Simulation summary

PBE+D3(BJ) predicts that monoclinic ordered Hf0.5Zr0.5Cl4 [P2, #3] (+2.25% [100]/[010] shear strain) has a strain energy of 0.450 meV/atom and a shear component of the stress tensor of 0.241 GPa.

LDA gives orthorhombic tantalum(V) oxide (Ta2O5) [Pmmn, #59] (remark: doubtful) an energy relative to the I4/mmm phase of -232.0 meV/atom.

PBE predicts that orthorhombic NbWCN [Pmm2, #25] has a density of states N(E) averaged over approximately E_F ± 0.2 eV of 0.124 states/eV per atom.

PBE predicts that tetragonal CaHfNi2C2 [P-4m2, #115] has a volume per atom of 15 Å3/atom.

PBE+U predicts that monoclinic copper(II) pyrovanadate (Cu2V2O7) [C2/m, #12] (+3.38% [100]/[010] shear strain) has a maximum site-projected spin moment of 0.660 μB. As measured, unstrained Cu2V2O7 (Fdd2) has an ordered moment of 0.93 μB (for Cu, neutron diffraction).

r²SCANh+D4 predicts that rhombohedral ordered Mg0.625Zn0.375O [R3m, #160] has a computed E_g^dir of 4.034 eV.

r²SCAN+rVV10 gives trigonal Y2Ge2Te5 [P3m1, #156] (P3m1 chemical order, 43% hetero-pairs) (remark: doubtful: it includes the strain energy of another functional's geometry) an energy relative to the P-3m1 ordering with 29% unlike pairs of 18.52 meV/atom.

PBE predicts that tetragonal Ca2AlTaO6 [P4/mmm, #123] has an elastic constant C33 of 293.6 GPa, an elastic constant C44 of 83.62 GPa, a ν_H of 0.256, an aggregate compressional wave velocity V_P of 7.642 km/s, a transverse acoustic velocity v_T in polycrystalline form of 4.377 km/s and a θ_D^el of 634.6 K.

rVV10 predicts that rhombohedral GeBi2Se2Te2 [R-3m, #166] has a cell parameter a of 4.276 Å, a length of lattice vector c of 39.97 Å, a density of 7.112 g cm⁻³ and an avg. NN distance r_NN of 2.998 Å.

MACE-MPA-0 (machine-learned potential) predicts that orthorhombic FeNiB [Ima2, #46] has a volume per atom of 9 Å3/atom.

PBEsol predicts that monoclinic Ti2NbCo4Al5 [Pm, #6] has a density of states N(E) averaged over approximately E_F ± 0.4 eV of 0.791 states/eV per atom.

Stillinger-Weber (force field) gives trigonal Cd2HgZn3Te6 [P3m1, #156] a bulk modulus of 48 GPa.

r2SCAN predicts that trigonal Ti4SSe6Te [P3m1, #156] (same cell size and shape as Hf4SSe6Te) (remark: doubtful) has a density of states N(E) averaged over approximately E_F ± 0.4 eV of 0.254 states/eV per atom.

PBE predicts that cubic SnBi [Pm-3m, #221] has an E_form of 0.1 eV per atom.

r2SCAN predicts that ZrMoTi2Si4 [Pmm2] has a density of states N(E) averaged over approximately E_F ± 0.2 eV of 0.515 states/eV per atom.

LDA predicts that InAlNSb [Cm] (+2% biaxial strain in the (010) plane) has a density of states N(E) averaged over approximately E_F ± 0.2 eV of 0.235 states/eV per atom.

PBE predicts that Ge5Si11 [Pm] (-2% biaxial strain in the (010) plane) has a strain energy of 10.74 meV/atom and a mean in-plane stress (negative in compression) of -3.869 GPa.

LDA gives Ba2SnTiO6 [P4/mmm] a m_e* of 0.29 m₀.

PBE gives tetragonal ordered Hf0.75Zr0.25O2 [P-4m2, #115] (biaxial ε_∥ = -0.5%, (100) plane) a strain energy of 0.552 meV/atom and a mean in-plane stress (negative in compression) of -1.348 GPa.

PBE gives monoclinic ordered Sc0.8In0.2N [C2/m, #12] a smallest first-neighbour distance of nitrogen of 2.211 Å and a distance from N to its farthest first-shell neighbor of 2.341 Å.

HSE06@PBE predicts that thortveitite-type In2Ge2O7 [C2/m] (at 6 GPa) has a computed E_g^dir of 4.089 eV. In the lab, In2Ge2O7 (C2/m) at ambient pressure shows a band gap of 4.43 eV.

PBE gives monoclinic silicon dioxide (SiO2) [Cc, #9] (uniaxial strain ∥ [010]: +3%) a volume per atom of 16 Å3/atom. Experiment gives unstrained SiO2 (Cc) a volume of 14.74 Å³/atom (diffraction).

PBEsol predicts that a 2D sheet of titanium(III) bromide (TiBr3) has a lowest zone-centre optic mode frequency (negative when imaginary) of -111.1 cm^-1.

PET-OMat-S (machine-learned potential) predicts that monoclinic FeCo2NiB4 [Pm, #6] (biaxial ε_∥ = -1%, (010) plane) has a volume per atom of 8 Å3/atom.